DFT results

| crystal | space group | case | functional | remark | result | experiment |
|---|---|---|---|---|---|---|
| L12 Pt3Sn | Pm-3m | - | GGA-PBEsol | - | bulk modulus 231 GPa | - |
| ZrTa2C3 | I4/mmm | - | DFT-LDA | - | density of states within about 0.2 eV of the Fermi level 0.297 states/eV per atom | - |
| Rb2SiF6 (rubidium fluorosilicate) | Fm-3m, no. 225 | - | SevenNet-0 (machine-learned potential) | - | volume 17.7 Å³/atom | - |
| BeCdSeTe | Pmm2, no. 25 | - | PET-OMAD-S (machine-learned potential) | without LO-TO splitting | highest zone-center phonon 467 cm-1 | - |
| SnHfO4 | Cmmm, no. 65 | - | GGA-PBEsol | - | calculated smallest direct gap 2.291 eV | - |
| TiNi2B | Fm-3m, no. 225 | - | GGA-PBEsol | - | volume 10.3 Å³/atom | - |
| Ta | Im-3m | - | r²SCAN | - | volume 18.0 Å³/atom | volume 18.01 Å³/atom (diffraction) |
| fluorite-type PtGa2 | Fm-3m | +2% biaxial strain in the (110) plane | DFT-LDA | - | volume 17.1 Å³/atom | unstrained PtGa2 (Fm-3m): volume 17.21 Å³/atom (diffraction) |